Simulation summary

Si3C2Ge (Cm) | PET-MAD-S 1.6 (machine-learned potential) (remark: without LO-TO splitting) | maximum zone-center phonon frequency (no LO-TO splitting): 800 cm⁻¹
Ga2AlPAs2 (I-4m2), +3% biaxial strain in the (001) plane | GGA-PBE (remark: without LO-TO splitting) | maximum zone-center phonon frequency (no LO-TO splitting): 358 cm⁻¹
WGeSi2O8 (Pmmm) | PET-OMat-S (machine-learned potential) (remark: without LO-TO splitting) | maximum zone-center phonon frequency (no LO-TO splitting): 910 cm⁻¹
ZnSn3O4 (I4mm), +2% uniaxial strain along [001], other dimensions held | PBE+D3(BJ) (remark: without LO-TO splitting) | maximum zone-center phonon frequency (no LO-TO splitting): 552 cm⁻¹
anatase TiO2, +1.2% uniaxial strain along [001] | Buckingham (force field) (remark: without LO-TO splitting) | maximum zone-center phonon frequency (no LO-TO splitting): 829 cm⁻¹; vs expt.: unstrained TiO2 (anatase, I41/amd): highest zone-centre phonon = 639 cm⁻¹ (powder, Raman)
MoS2, atomically thin sheet, +1.2% biaxial strain in its plane | DFT-LDA (remark: without LO-TO splitting) | maximum zone-center phonon frequency (no LO-TO splitting): 473 cm⁻¹
HgSiNP (P3m1) | GGA-PBE (remark: without LO-TO splitting) | maximum zone-center phonon frequency (no LO-TO splitting): 914 cm⁻¹
InGa3N4 (P-43m) | vdW-DF2 (remark: without LO-TO splitting) | maximum zone-center phonon frequency (no LO-TO splitting): 582 cm⁻¹